Calculated properties

We ran MS2 on the (100) surface of HfO2 (space group P42/nmc) (5.3 Å film) and found that its theoretical Eg is 2.79 eV. Experiment gives bulk HfO2 (phase not stated) a band gap of 5.8 eV (approximate).
We ran PBE+D3(BJ) on a sheet of YCBr (space group C2/m) (2 layers) and found that its theoretical Eg is 0.00 eV. As measured, bulk YCBr (C2/m) has a band gap of 0 eV (a metal, no gap).
When ordered Sn₀.₅Ge₀.₅O₂ (space group I4̄m2, tetragonal) is calculated with PBEsol, the theoretical Eg is 1.25 eV.
When Ba3SrSi4N8 (space group Cm) is calculated with HSE06@PBE, the theoretical Eg is 4.19 eV.
When CaCl2-type calcium bromide (001) (4.3 Å thick film) is calculated with HSE06, the theoretical Eg is 6.03 eV.
We ran B3LYP on ordered InAs₀.₂₅P₀.₅Sb₀.₂₅ (space group P4̄2m, tetragonal) (remark: doubtful: the run may have ended in a false, metastable or unconverged electronic or spin state) and found that its theoretical Eg is 0.00 eV.
We ran HSE06 on indium(I) bromide (space group Cmcm, orthorhombic) and found that its theoretical Eg is 1.11 eV. When it is measured, the band gap is 2.13 eV (an indirect exciton gap, at 2 K, by wavelength-modulated absorption, on a single crystal).
When CFe₂SiTh (100) (space group Cmcm, orthorhombic) (7.7 Å thick film) is calculated with PBEsol, the theoretical Eg is 0.00 eV.
We ran LDA on platinum dibismuthide (100) (space group I4/mmm, tetragonal) (5.1 Å thick film) and found that its theoretical Eg is 0.00 eV. Experiment gives bulk PtBi2 (β, Pa-3) a band gap of 0 eV (a metal, no gap).
We ran PBE on CsCl-type ruthenium monosilicide (110) (space group Pm3̄m, cubic) (8.2 Å thick film) and found that its theoretical Eg is 0.00 eV. Measurements on bulk RuSi (P213) find a band gap of 0.31 eV (activated resistivity).
When ScAlBr4Cl2 (space group P-1) is calculated with MS2, the theoretical Eg is 2.62 eV.
When SnGe7Se5Te3 (space group Pm) is calculated with LDA, the theoretical Eg is 0.36 eV.